Computed values

hexagonal LiInO2 [No. 187]
functional: SCAN
mean atomic volume: 12 A^3/atom

trigonal KPtS6I [No. 163]
functional: PBEsol
calculated density: 3.799 g cm⁻³
average nearest-neighbor distance ⟨dNN⟩: 2.456 Å
a-axis lattice constant: 6.142 Å
lattice parameter c: 14.81 Å

rhombohedral ordered Mg0.2Zn0.8S0.6Se0.4 [No. 160], -2.4% biaxial (0001) strain at constant perpendicular cell length
functional: vdW-DF-cx
hole conductivity effective mass (directional harmonic mean): 0.373 m_0
strain-induced change in total energy: 11.87 meV atom⁻¹
⟨σ∥⟩ (tension positive): -3.804 GPa

LiTi2Se4 [Fd-3m]
functional: PBEsol
E_form: -1.1 eV per atom

tetragonal GaPSe4 [No. 82], -2.4% (001) biaxial strain
functional: RPBE
mean atomic volume: 30 A^3/atom

CaMgAsI [Pmm2]
functional: PBEsol
CBM effective mass: 0.20 m_0

trigonal BiInGa2O6 [No. 164]
functional: PBE
hole conductivity effective mass (directional harmonic mean): 2.082 m_0

orthorhombic GeTeO4 [No. 65]
functional: MACE-MPA-0 (machine-learned potential)
lowest optical phonon frequency at Γ (imaginary shown as negative): -163.0 1/cm

anti-CdCl2-type Cs2O
functional: PET-MAD-S 1.6 (machine-learned potential)
remark: doubtful: it relaxed to a cell whose proportions differ from the given one's by over 8%; without LO-TO splitting
highest Γ-point phonon frequency: 259 1/cm

Sr2Hg4CdIn [R-3m]
functional: PET-OMAD-S (machine-learned potential)
mean atomic volume: 25 A^3/atom

orthorhombic W3Ta3PtAg [No. 47]
functional: r2SCAN
K0: 251 GPa

rhombohedral HfTaSi2 [No. 166]
functional: PBEsol
mean atomic volume: 18 A^3/atom

ordered PbS0.5Se0.25Te0.25, 2D slab
functional: PBEsol
remark: doubtful
ionization potential: 4.2 eV

orthorhombic NbMoV2O8 [No. 47], -1.6% (001) biaxial strain
functional: PBE
longest center-to-vertex distance in the Nb coordination polyhedron: 1.980 Å
out-of-plane strain normal to (001): 0.679 %

triclinic ordered Sc0.5In0.5N [No. 2]
functional: PW91
remark: doubtful: it includes the strain energy of another functional's geometry
E_form: -0.8 eV per atom

NbN [Fm-3m]
functional: r2SCAN
DOS within ~0.2 eV of EF: 0.432 states/eV per atom
average vF: 8.994 10⁵ m/s

rock-salt VC [No. 225], external pressure of 5 GPa
functional: LDA
mean atomic volume: 8 A^3/atom
experiment: VC (Fm-3m) at ambient pressure: volume 9.14 Å³/atom (diffraction)

orthorhombic ZrVSiGe [No. 25], +2.4% (001) biaxial strain
functional: PBEsol
mean atomic volume: 16 A^3/atom

YCrO4 [I41/a], -1% biaxial strain in the (001) plane
functional: PBE
mean atomic volume: 12 A^3/atom
experiment: unstrained YCrO4 (I41/amd): volume 13.17 Å³/atom (diffraction)

tetragonal ordered Hg0.2Cd0.8Te [No. 82]
functional: HSE06@PBE
calculated minimum direct band gap: 1.029 eV
experiment: Hg0.2Cd0.8Te (alloy, F-43m): band gap 1.05 eV (300 K, optical transmission)

hexagonal Si2Ge [No. 194]
functional: PBEsol
E_form: 0.4 eV per atom

beta-Si3N4 [P63/m], +2% biaxial strain in the (10-10) plane
functional: GFN1-xTB (tight binding)
calculated minimum direct band gap: 5.183 eV
experiment: unstrained Si3N4 (Fd-3m): band gap 5.05 eV

tetragonal Co2PCl [No. 115]
functional: PBEsol
DOS within ~0.2 eV of EF: 1.136 states/eV per atom
average vF: 1.457 10⁵ m/s
spin polarization near the Fermi level: -75.24 %
largest local magnetic moment (spin contribution): 0.967 Bohr magnetons

orthorhombic LuVCd [No. 42]
functional: SCAN
magnetization M: 0.0 μB per atom